First-principles data

- hexagonal BaZnSi (P63/mmc): MACE-MPA-0 (machine-learned potential) average volume per atom 27.4 Å³/atom; vs measured: volume = 26.90 Å³/atom (diffraction)
- trigonal magnesium hexafluorostannate (P312): vdW-DF2 effective mass of electrons 0.64 m_e
- tetragonal Y2ScInN4 (P4/mmm): DFT-r2SCAN (remark: doubtful: the gap is so narrow that the bands may be inverted) effective mass of electrons 0.07 m_e
- monoclinic Pb6S5 (C2/m), +2% biaxial strain in the (001) plane: WC calculated VBM–CBM gap 0.00 eV
- CoSe (P63/mmc): PET-OMat-S (machine-learned potential) average volume per atom 14.7 Å³/atom; vs measured: volume = 15.12 Å³/atom (diffraction)
- cubic V6IrAl (Pm-3): DFT-r2SCAN E_form -0.39 eV per atom
- chalcopyrite magnesium silicon arsenide (I-42d), +3.6% shear strain between [001] and [100]: DFT-PBEsol calculated lowest direct band-gap energy E_dir 0.994 eV; vs measured: unstrained MgSiAs2 (I-42d): band gap = 1.83 eV
- monoclinic InAl4AsPSb3 (Cm): r2SCAN-L (remark: doubtful) hole effective mass (harmonic mean over directions) 0.229 m_e
- rock-salt ScS (Fm-3m), -0.75% uniaxial strain along [001]: rev-vdW-DF2 average volume per atom 17.3 Å³/atom; vs measured: unstrained ScS (Fm-3m): volume = 17.23 Å³/atom (diffraction)
- hexagonal BaCaOSe (P63mc): BEEF-vdW θ_D from elastic constants 228.3 K
- NiAs-type cobalt(II) sulfide (P63/mmc): DFT-r2SCAN average volume per atom 12.3 Å³/atom; vs measured: volume = 12.66 Å³/atom (diffraction)
- monoclinic AlGaSb2O8 (P2), -0.5% biaxial strain in the (001) plane: PET-OMat-S (machine-learned potential) average volume per atom 10.6 Å³/atom
- tetragonal Ba2Sc2P2C (I4/mmm): DFT-HSE06 (remark: doubtful: it includes the strain energy of another functional's geometry) E_form -1.09 eV per atom
- hexagonal K6AgAuO2 (P-6m2): SevenNet-0 (machine-learned potential) lowest zone-centre optic mode frequency (negative when imaginary) 11.09 cm⁻¹
- CsRbAu2O4 (Amm2): optPBE-vdW calculated lowest direct band-gap energy E_dir 1.707 eV
- La2SbO2 (I4/mmm): DFT-PBEsol (remark: without LO-TO splitting) highest-frequency Γ mode without LO–TO splitting 443 cm⁻¹
- tetragonal NaCuHgSnS4 (I-4): DFT-r2SCAN average volume per atom 23.9 Å³/atom
- hexagonal Au3Cu2In (P-6m2): DFT-PBEsol average volume per atom 16.1 Å³/atom
- orthorhombic Ag2CdSiS4 (Pmn21), -1.2% biaxial strain in the (010) plane: DFT-PBEsol E_strain 1.484 meV per atom, average of the two in-plane principal stresses (tension taken as positive) -0.907 GPa
- hexagonal YCu2Al3 (P6/mmm): DFT-PBEsol density of states within about 0.2 eV of the Fermi energy 0.262 states/eV per atom, G_VRH 74.35 GPa, isotropic Young's modulus in the Voigt–Reuss–Hill (VRH) scheme 181.2 GPa, elastic stiffness coefficient c11 190.4 GPa, elastic stiffness coefficient c12 55.67 GPa, elastic stiffness coefficient c13 64.58 GPa
- tetragonal TiIrPt2 (P4/mmm): WC density of states within about 0.4 eV of the Fermi energy 0.511 states/eV per atom
- rhombohedral Ca4N2ClI (R-3m): SevenNet-l3i5 (machine-learned potential) G_VRH 28.72 GPa, isotropic Young's modulus in the Voigt–Reuss–Hill (VRH) scheme 73.50 GPa, elastic stiffness coefficient c11 101.0 GPa, elastic stiffness coefficient c12 40.51 GPa, elastic stiffness coefficient c13 28.25 GPa, elastic stiffness coefficient c33 104.1 GPa
- monoclinic K2CaIBr3 (Cm), +1% uniaxial strain along [010]: DFT-PBEsol average volume per atom 34.1 Å³/atom
- orthorhombic Ta2NbVN4 (Pmm2): DFT-r2SCAN cell length a 2.905 Å, cell length b 5.647 Å, c-axis lattice parameter 5.018 Å, ρ_calc 11.33 g/cc, mean distance to the closest neighbouring atom 2.172 Å